TaKO3 (#221); HSE06@PBE; computed minimum direct band gap: 4.534 eV; vs expt.: smallest direct gap = 4.15 eV (295 K, spectroscopic ellipsometry)
tetragonal CaC2, +3% [110] uniaxial strain, lateral dimensions fixed; PBE0@PBE; computed minimum direct band gap: 4.526 eV
ZnPdF6 (#148), fixed PdCdF6 cell; HSE06@PBE; computed minimum direct band gap: 3.519 eV
BN (#187), at p = 1.5 GPa; GW (G0W0@PBE); computed minimum direct band gap: 5.995 eV; vs expt.: BN (hexagonal (h-BN), P63/mmc): smallest direct gap = 6.4 eV (film, 300 K, photocurrent spectroscopy)
cubic InP (#216), under biaxial strain of +1.5% in the (001) plane; LDA; computed minimum direct band gap: 0.262 eV; vs expt.: unstrained InP (cubic (-43m), F-43m): band gap = 1.35 eV
zinc-blende AlAs (#216), +1% [111] uniaxial strain, lateral dimensions fixed; GW (G0W0@PBE); computed minimum direct band gap: 2.865 eV; vs expt.: unstrained AlAs (F-43m): smallest direct gap = 3.02 eV (298 K, at zone centre)
xenotime YPO4; HSE06; computed minimum direct band gap: 8.056 eV; vs expt.: optical gap = 8.55 eV (powder, 7 K, exciton peak in VUV luminescence excitation spectrum)
delafossite GaCuO2 (#166), at p = 10 GPa; LDA; computed minimum direct band gap: 2.010 eV; vs expt.: GaCuO2 (Pna21) at ambient pressure: band gap = 1.47 eV (powder, diffuse reflectance absorption edge)